Calculated properties

| Crystal | Space group | Case | Method | Remark | Result | experiment |
|---|---|---|---|---|---|---|
| BaCoO6Si | P312 | - | HSE12s | not the ground state; doubtful: the run may have ended in a false, metastable or unconverged electronic or spin state | calculated bandgap energy 0.00 eV | - |
| SrYNO | P4/mmm | - | MACE-MPA-0 (machine-learned potential) | - | bulk modulus 110 GPa | - |
| CdHgSe2 | P3m1 | 3 + 3 superlattice | DFT-HSE06 | - | calculated bandgap energy 0.48 eV | - |
| Ca2LaNbO6 | R3 | -2% biaxial strain in the (0001) plane | DFT-HSE06 | - | calculated bandgap energy 5.30 eV | - |
| CHf3N3Nb | Immm | on the lattice of Hf3ZrCN3 | DFT-PBEsol | - | density of electronic states g(E) within roughly 0.2 eV on either side of the Fermi level 0.297 states/eV per atom | - |
| Pb2SSe2Sn | P-3m1 | +1% biaxial strain in the (10-10) plane | mBJ | - | calculated bandgap energy 0.49 eV | - |
| F6LiNaTi | P312 | - | DFT-r2SCAN | without LO-TO splitting | highest-frequency Γ mode without LO–TO splitting 603 cm^-1 | - |
| Ag7Ir | Fm-3m | - | LDA (VWN) | - | density of electronic states g(E) within roughly 0.2 eV on either side of the Fermi level 0.419 states/eV per atom | - |
| Cu4In3LaO8 | R-3m | - | DFT-PBEsol | doubtful: the cell and its end members may not have kept one structure | energy relative to the composition-weighted average of LaCuO2 and InCuO2 in their R-3m forms 48.16 meV/atom | - |
| CuGa2LiSe4 | I-42m | - | DFT-PBEsol | - | single-crystal elastic constant C13 43.82 GPa; single-crystal elastic constant C33 76.26 GPa; single-crystal elastic constant C44 29.86 GPa; isotropic Poisson ratio (VRH) 0.312; polycrystalline P-wave velocity 4.171 km/s; shear sound speed (polycrystalline) 2.179 km/s | - |
| CoO6Sn2Zn | R3 | - | DFT-r2SCAN | - | largest on-site spin moment 2.633 μ_B | - |
| Cu2GeSe2Te2Zn | Fmm2 | - | DFT-PBEsol | - | density of electronic states g(E) within roughly 0.2 eV on either side of the Fermi level 0.117 states/eV per atom; Voigt–Reuss–Hill shear modulus 25.67 GPa; polycrystalline Young's modulus (Hill) 67.67 GPa; isotropic Poisson ratio (VRH) 0.318; polycrystalline P-wave velocity 4.044 km/s; shear sound speed (polycrystalline) 2.089 km/s | - |
| Al3Rh2Ti | P4/mmm | +0.75% biaxial strain in the (001) plane | HISS | - | density of electronic states g(E) within roughly 0.2 eV on either side of the Fermi level 0.260 states/eV per atom; energy relative to the unstrained structure 1.667 meV/atom; average in-plane stress (σ_xx + σ_yy)/2 (tensile > 0) 2.260 GPa | - |
| LaGeNO2 | Imma | - | WC | - | calculated E_g (direct) 1.177 eV | - |
| BaCuLaS4 | I4mm | - | MACE-MPA-0 (machine-learned potential) | - | Voigt–Reuss–Hill shear modulus 25.05 GPa; polycrystalline Young's modulus (Hill) 66.26 GPa; single-crystal elastic constant C11 100.2 GPa; single-crystal elastic constant C12 44.49 GPa; single-crystal elastic constant C13 40.90 GPa; single-crystal elastic constant C33 107.4 GPa | - |
| CoGe2LaMn | I-4m2 | - | r2SCAN+rVV10 | - | density of electronic states g(E) within roughly 0.4 eV on either side of the Fermi level 0.629 states/eV per atom; DOS spin polarization near E_F -25.96 %; largest on-site spin moment 3.688 μ_B | - |
| Mg7S2Se2Te3 | C2/m | - | DFT-HSE06 | - | calculated bandgap energy 1.05 eV | - |
| CuLuOS | Cmme | - | DFT-HSE06 | - | calculated bandgap energy 2.00 eV | - |
| Mg2Y | Fd-3m | - | DFT-HSE06 | doubtful: it includes the strain energy of another functional's geometry | ΔE_f -0.12 eV/atom | Mg2Y (P63/mmc): formation enthalpy = -36.01 kJ/mol (calorimetry) |
| BeZn3S4 | P3m1 | - | vdW-DF3-opt2 | - | electron effective mass m* 0.20 m0 | - |
| AsB4PSb2 | Pmm2 | - | DFT-HSE06 | - | calculated E_g (direct) 0.893 eV | - |
| Sn3Si4C3 | R3m | +3% biaxial strain in the (0001) plane | HISS | - | calculated bandgap energy 0.00 eV | - |
| As5Ga4In | I-4m2 | - | GFN1-xTB (tight binding) | without LO-TO splitting | highest-frequency Γ mode without LO–TO splitting 254 cm^-1 | - |
| TiRhP | F-43m | - | DFT (LDA) | - | cell volume per atom 15.1 Å³ per atom | - |
| scheelite NbO4Y | - | +0.75% uniaxial strain along [001] | DFT-r2SCAN | - | ε_s 18.4 | - |
| AlBa2Zn | R3m | - | DFT-HSE06 | - | calculated bandgap energy 0.00 eV | - |
| La4Lu2O9 | P3m1 | - | DFT-PBEsol | - | min. optical phonon freq. at Γ (imag. as negative) 46.73 cm^-1; ε_∞ (isotropic average) 4.830; κ_l,avg (300 K) 2.183 W/m·K; phonon thermal conductivity κ_ph in the plane normal to c at room temperature 2.351 W/m·K; c-axis κ_lat at room temperature 1.846 W/m·K; average lattice thermal conductivity of the isotopically pure crystal at room temperature 2.183 W/m·K | - |
| CuGe3La | I4mm | - | PET-OMat-S (machine-learned potential) | - | min. optical phonon freq. at Γ (imag. as negative) 75.19 cm^-1 | - |
| MgSe | R3m | -1.6% uniaxial strain along [1-100] | DFT-PBEsol | without LO-TO splitting | highest-frequency Γ mode without LO–TO splitting 310 cm^-1 | - |
| HgSeTe2Zn2 | Imm2 | - | Stillinger-Weber (force field) | - | cell volume per atom 28.1 Å³ per atom | - |
| Ta3Zn | Pm-3n | - | PET-OMat-S (machine-learned potential) | - | ΔE_f 0.07 eV/atom | - |
| D022 Al3V | - | +1% biaxial strain in the (110) plane, other dimensions held | DFT (LDA) | - | density of electronic states g(E) within roughly 0.2 eV on either side of the Fermi level 0.248 states/eV per atom; ⟨v_F⟩ 2.044 10⁵ m/s; energy relative to the unstrained structure 3.019 meV/atom; average in-plane stress (σ_xx + σ_yy)/2 (tensile > 0) 3.398 GPa | - |